Calculated properties

Within RPBE, the (0 0 1) facet of güggenite (Cu₂MgO₃) (remark: relaxed again to a volume 12% larger than its try's) is found to have an E_ads of OH (RPBE) of 0.59 eV.
A dilute O solute in Hf2AlN MAX phase in P63/mmc was studied in r²SCAN, where its ΔH_sol(O on N site) equals -4.25 eV, its heat of solution of oxygen on the nitrogen sublattice at the solubility limit equals 1.24 eV and its volume change per O atom substituting for N equals -1.5 Å³.
Within r²SCAN, YZr4N5 in C2/m is found to have a rigidity modulus of 155 GPa and a Young's modulus (Y) of 384 GPa.
calcium indium oxide in Pnma, no. 62 was studied in HSE06, where its theoretical E_gap equals 3.58 eV. As measured, CaIn2O4 (Pnma) has a band gap of 3.88 eV (orthorhombic, powder, diffuse reflectance).
Within r2SCAN+rVV10, a neutral S vacancy in NdPS in Pnma, no. 62 (remark: 4f moments left out) is found to have a vacancy-induced change in total magnetic moment of 0.00 μB.
Within r²SCAN, Mo8Cr in I4/mmm is found to have an E_f of 0.06 eV/atom.
Within r²SCAN, Zr₇TiTa₈C₁₆ in P-1, no. 2 is found to have an E_f of -0.89 eV/atom.
Within r²SCAN, a neutral C vacancy in Ti₂Nb₂C₃ in C2/m, no. 12 (C-rich) is found to have an energy of formation of 1.86 eV.
Ti₃SiO in Cmcm, no. 63 was studied in r2SCAN+rVV10, where its bulk modulus B0 equals 186 GPa.
Within r²SCAN, a (0 1 1)-oriented Zr₃Mn₄Si₄ surface in Immm, no. 71 is found to have a work function Φ of 3.45 eV.
ScTaB₄ in Immm, no. 71 was studied in r2SCAN+rVV10, with faces that a learned potential relaxed and DFT didn't, where its energy of formation of a 5 nm nanocrystal based on surface slabs optimised with an ML potential instead of DFT equals -0.719 eV/atom.
AgZn₂InPo₄ in I-42m, no. 121 was studied in r2SCAN+rVV10, where its mean atomic volume equals 33.8 Å³ per atom.
GeAs2Te4 in R3m was studied in HSE06 (remark: without spin-orbit coupling), where its theoretical E_gap equals 0.05 eV.
GaAl2N3 in Cm was studied in r²SCAN, where its ion-clamped dielectric constant (r²SCAN) equals 4.56.
The (110) surface of Sr2GaRuO6 in C2/m was studied in r²SCAN, where its γ_surf equals 1.37 J m-2.
a (1 0 0)-oriented RbNbOI₄ surface in C2, no. 5 was studied in r²SCAN, where its γ_surf equals 0.04 J m-2.
a (0 0 1)-oriented TiW₂Re surface in Immm, no. 71 was studied in r²SCAN, where its γ_surf equals 3.26 J m-2.
Er₅P₄Se in R-3m, no. 166 was studied in r²SCAN (remark: 4f moments left out), where its magnetic moment per atom equals 0.00 μB per atom.
Within r²SCAN, MnSn in P6/mmm, no. 191 is found to have a mean energy for a set of vacant lattice sites of 1.29 eV.
La₆FeSn₂ in Fm-3m, no. 225 was studied in r²SCAN (remark: another defect is cheaper), where its minimum anti-site pair energy equals 2.51 eV.
Within r²SCAN, MgCdSi₂P₄ in I-4, no. 82 is found to have a bulk modulus B0 of 81 GPa.
FeCo₃Ni₃ in R3, no. 146 was studied in r²SCAN, where its mass per unit volume equals 9.01 g/cm3, its signed distance to the hull of all other phases (positive above) equals 50 meV per atom, its atomization energy per atom equals 4.72 eV/atom and its electronic density of states at the Fermi level N(EF) equals 0.81 per eV per atom.
Pd₈Pt₇WF₄₈ in R-3, no. 148 was studied in r2SCAN0 (remark: the magnetic order is undecided), where its magnetic moment per atom equals 0.22 μB per atom.
Within r2SCAN+rVV10, a neutral Te vacancy in Cu₃InTe₄ in P-4m2, no. 115 (Te-rich) is found to have an energy of formation of 1.80 eV.
a (1 0 0)-oriented V₄Zn₅ surface in I4/mmm, no. 139 was studied in r²SCAN, where its work function Φ equals 3.59 eV.
Ba₂MgN₂ in I4/mmm, no. 139 was studied in r²SCAN, where its mass per unit volume equals 4.57 g/cm3, its signed distance to the hull of all other phases (positive above) equals 216 meV per atom and its atomization energy per atom equals 3.58 eV/atom.
Within HSE06, Cs₃(SeH)Se in P2₁/c, no. 14 is found to have a theoretical Eg (direct) of 2.51 eV and a theoretical band gap with SOC of 2.46 eV.
Within r2SCAN+rVV10, SrScPt in P4/nmm, no. 129 is found to have a rigidity modulus of 13 GPa and a Young's modulus (Y) of 36 GPa.
W₅N₆ in P6₃/mcm, no. 193 was studied in r²SCAN, where its rigidity modulus equals 242 GPa and its Young's modulus (Y) equals 591 GPa.
Within r²SCAN, theta-aluminium oxide is found to have a magnetic moment per atom of 0.00 μB per atom.
Within the study of adsorption in HSE06 (starting from r2SCAN's structures), a (0 0 1)-oriented PtCuZn₂ surface in Pmmn, no. 59 is found to have a CO adsorption energy (HSE06) of -0.753 eV.
Ag₃PTe₄ in Pmn2₁, no. 31 was studied in a learned potential, harmonic, on a structure that the potential relaxed and DFT didn't, where its minimum optical mode frequency at Γ from a machine-learning force field (MLFF, imaginary modes negative) equals 17 1/cm, its ω_max(Γ) (MLIP, no LO-TO splitting) equals 365 1/cm, its MLIP-predicted frequency of the softest cell-doubling mode (negative for an unstable mode) equals -6 1/cm and its highest phonon wavenumber calculated with a machine-learning force field equals 366 1/cm.